Computed values

PET-OMat-S (machine-learned potential) gives ordered InP0.8Sb0.2 in No. 82 a shear modulus (Hill average) of 28.28 GPa, a Young's modulus (Hill average) of 71.75 GPa, an elastic constant C11 of 83.48 GPa, an elastic constant C12 of 32.21 GPa, an elastic constant C13 of 39.25 GPa and an elastic constant C33 of 76.81 GPa.
rigid-ion Morse (force field) predicts that h-MgO in No. 194 (biaxial ε∥ = +1.5%, (11-20) plane) has a volume of 11 Å³/atom. Experimentally, unstrained MgO (Fm-3m) has a volume of 9.35 Å³/atom (300 K, diffraction).
HSEsol predicts that ScRhNiIn in No. 216 has a lowest optical phonon at the zone centre (negative if imaginary) of 134.2 cm⁻¹.
OFR2 gives Ti in No. 70 a volume of 17 Å³/atom. In the lab, Ti (P63/mmc) shows a volume of 17.66 Å³/atom (diffraction).
hybrid DFT (HSE06) gives AgSnGaF6 in No. 143 an electron effective mass of 0.83 m_e.
r2SCAN+rVV10 predicts that SnIn4S7 in No. 164 (with the lattice vectors of SnIn4Se7) has a lowest optical phonon at the zone centre (negative if imaginary) of -122.7 cm⁻¹.
r2SCAN+D3(BJ)-ATM predicts that CuTaO3 in No. 12 has a calculated band gap of 1.8 eV. Experiment gives CuTaO3 (R-3c) a band gap of 2.23 eV (powder, diffuse reflectance).
AM05 gives BeMn3Se4 in No. 160 (remark: not the ground state) a calculated band gap of 0.0 eV.
DFT-LDA predicts that stannite CuZn2GaSe4 has a calculated smallest direct gap of 0.457 eV.
mBEEF predicts that LuAl2Si2 in No. 164 has a density of states within about 0.2 eV of the Fermi level of 0.277 states/eV per atom.
Tersoff (force field) predicts that wurtzite GaN in No. 186 (+2.4% [11-20] uniaxial strain, lateral dimensions fixed) has an energy relative to the unstrained cell of 6.953 meV/atom and a uniaxial stress, positive in tension of 8.028 GPa.
DFT (r2SCAN) gives beta-MoGe2 (under uniaxial strain of -2.4% in the [100] direction) a lattice constant c of 8.227 Å, a density of 8.995 g/cm³, a mean distance to the nearest neighbour of 2.666 Å, a shortest distance from Ge to its first shell of neighbours of 2.659 Å, a longest distance from Ge to its first shell of neighbours of 2.784 Å and a mean transverse strain of 0.554 %. Experimentally, unstrained MoGe2 (β, I4/mmm) has a = 3.313, c = 8.195 Å (X-ray diffraction). Experimentally, unstrained MoGe2 (β, MoSi2 type, I4/mmm) has a density of 8.91 g/cm³ (calculated from X-ray cell).
MN12-SX gives Ge3S2Te in No. 164 a calculated band gap of 1.2 eV.
HLE16 gives Na2In2OSe3 in No. 5 (with the lattice vectors of Na2Ga2OSe3) a mean electronic relative permittivity of 4.278 and a long-wavelength refractive index (mean over directions) of 2.068.
MN12-L gives W4CuAl3 in No. 156 a density of states within about 0.2 eV of the Fermi level of 0.540 states/eV per atom.
DFT-LDA predicts that KAgTe in No. 194 has a calculated smallest direct gap of 0.336 eV.
DD-r2SCANH gives HfS2 in No. 166 (at 1.5 GPa) a calculated smallest direct gap of 2.953 eV.
PET-OMAD-S (machine-learned potential) gives TaNbAsSb in No. 25 a bulk modulus of 153 GPa.
DFT (PBEsol) predicts that Co3CuAl2 in No. 99 has a calculated band gap of 0.0 eV.
DFT (r2SCAN) gives CdAu5Ag2 in No. 71 a mean distance from Cd to its 12 nearest neighbours of 2.925 Å.
MACE-MPA-0 (machine-learned potential) gives AlNbO4 in No. 216 a shear modulus (Hill average) of 17.29 GPa, a Young's modulus (Hill average) of 48.44 GPa, an elastic constant C11 of 96.10 GPa, an elastic constant C12 of 73.63 GPa, an elastic constant C44 of 23.09 GPa and a Poisson's ratio (Hill average) of 0.401.
hybrid DFT (HSE06) predicts that SnSi2 in No. 141 has a calculated band gap of 0.6 eV.
HISS+SOC predicts that InGa3P2Sb2 in No. 160 (remark: doubtful: the gap is so narrow that the bands may be crossed or inverted) has a calculated smallest direct gap of 0.077 eV.
hybrid DFT (HSE06) predicts that LaCeIr2Ga6 in Amm2 has a density of states within about 0.4 eV of the Fermi level of 0.565 states/eV per atom.